{"formula": "NbAl", "sg": "Cmmm, orthorhombic", "xc": "DFT-r2SCAN", "G [GPa]": 76, "E [GPa]": 196}
{"formula": "layered LiCoO2", "sg": "R-3m, rhombohedral", "xc": "DFT-r2SCAN", "G [GPa]": 102, "E [GPa]": 254, "observed": "shear modulus 80 GPa (pulse-echo ultrasound), Young's modulus 191 GPa (nanoindentation)"}
{"formula": "Ta3Ru8Al3Sn2", "sg": "Pm-3m, cubic", "xc": "DFT-r2SCAN", "G [GPa]": 134, "E [GPa]": 341}
{"formula": "SrGeOSe2", "sg": "P212121, orthorhombic", "xc": "r2SCAN+rVV10", "G [GPa]": 18, "E [GPa]": 45}
{"formula": "Cr4ZrN5", "sg": "I4/m", "xc": "DFT-PBEsol", "G [GPa]": 129, "E [GPa]": 334}
{"formula": "SrCuScS3", "sg": "Cmcm, orthorhombic", "xc": "DFT-r2SCAN", "G [GPa]": 34, "E [GPa]": 88}
{"formula": "Fe3Pd", "sg": "Pm-3n", "xc": "DFT-r2SCAN", "G [GPa]": 81, "E [GPa]": 210}
{"formula": "Zr5TaC6", "sg": "P-3m1, trigonal", "xc": "DFT-r2SCAN", "G [GPa]": 187, "E [GPa]": 448}
{"formula": "Sr2Th2FeIr5", "sg": "C2/m", "xc": "DFT-r2SCAN", "G [GPa]": 29, "E [GPa]": 81}
{"formula": "Cu3Ge", "sg": "I4/mmm, tetragonal", "xc": "DFT-r2SCAN", "G [GPa]": 48, "E [GPa]": 129}
{"formula": "CuAlS2", "sg": "P3m1, trigonal", "xc": "r2SCAN+rVV10", "G [GPa]": 40, "E [GPa]": 107}
{"formula": "Sc2Ge2S5", "sg": "P-3m1, trigonal", "xc": "r2SCAN+rVV10", "G [GPa]": 26, "E [GPa]": 67}
{"formula": "La2Rh", "sg": "R-3m", "xc": "DFT-r2SCAN", "G [GPa]": 13, "E [GPa]": 34}
{"formula": "Ba2LaAc2AsS4", "sg": "I4/mmm, tetragonal", "xc": "DFT-r2SCAN", "G [GPa]": 34, "E [GPa]": 86}
{"formula": "In3Te2", "sg": "R-3m, rhombohedral", "xc": "r2SCAN+rVV10", "G [GPa]": 20, "E [GPa]": 51}
{"formula": "Pd30Rh6Te23", "sg": "P1, triclinic", "xc": "DFT-r2SCAN", "G [GPa]": 28, "E [GPa]": 76}
{"formula": "Cu3Sc2GaO6", "sg": "P6322, hexagonal", "xc": "DFT-r2SCAN", "G [GPa]": 52, "E [GPa]": 140}
{"formula": "Ti4Al2Po", "sg": "P4/nmm", "xc": "DFT-r2SCAN", "G [GPa]": 44, "E [GPa]": 113}
{"formula": "Y15ThO24", "sg": "R-3", "xc": "DFT-r2SCAN", "G [GPa]": 64, "E [GPa]": 169}
{"formula": "Hf3Co34Ga33", "sg": "P4/m, tetragonal", "xc": "DFT-r2SCAN", "G [GPa]": 84, "E [GPa]": 217}
{"formula": "Dy2O3", "sg": "P-3m1, trigonal", "xc": "DFT-r2SCAN", "G [GPa]": 54.5, "E [GPa]": 147, "observed": "Dy2O3 (Ia-3): Young's modulus 160 GPa (ceramic); Dy2O3 (Mn2O3 type, Ia-3): shear modulus 64.4 GPa (polycrystal, 298 K, resonance)"}
{"formula": "TlAg2Zn2(AsO4)3", "sg": "C2/c, monoclinic", "xc": "DFT-r2SCAN", "G [GPa]": 34, "E [GPa]": 92}
{"formula": "Ni2RhAu2Zn3Ga", "sg": "I4mm", "xc": "DFT-r2SCAN", "G [GPa]": 46, "E [GPa]": 126}
{"formula": "TlTa2S4", "sg": "P21/m, monoclinic", "xc": "DFT-r2SCAN", "G [GPa]": 23, "E [GPa]": 60}
{"formula": "Na2Li6Ir6As7", "sg": "P-6, hexagonal", "xc": "r2SCAN+rVV10", "G [GPa]": 40, "E [GPa]": 107}
{"formula": "Sr4AsTe2Br", "sg": "I4/mmm, tetragonal", "xc": "r2SCAN+rVV10", "G [GPa]": 22, "E [GPa]": 54}
{"formula": "SrMnSiO5", "sg": "P-1, triclinic", "xc": "DFT-r2SCAN", "G [GPa]": 72, "E [GPa]": 178}
{"formula": "Sn4SbTe2", "sg": "R3m, rhombohedral", "xc": "DFT-r2SCAN", "G [GPa]": 18, "E [GPa]": 45}
{"formula": "FeCoGe2", "sg": "P21, monoclinic", "xc": "DFT-r2SCAN", "G [GPa]": 84, "E [GPa]": 211}
{"formula": "RbTm5TeS7", "sg": "Cm, monoclinic", "xc": "r2SCAN+rVV10", "G [GPa]": 25, "E [GPa]": 63}
{"formula": "TaNi12CuZn2", "sg": "I4/mmm, tetragonal", "xc": "DFT-r2SCAN", "G [GPa]": 91, "E [GPa]": 238}
{"formula": "Ti2AlN MAX phase", "xc": "DFT-r2SCAN", "G [GPa]": 130, "E [GPa]": 310, "observed": "shear modulus 112 GPa (ultrasonic pulse echo), Young's modulus 286 GPa (MAX phase, hexagonal)"}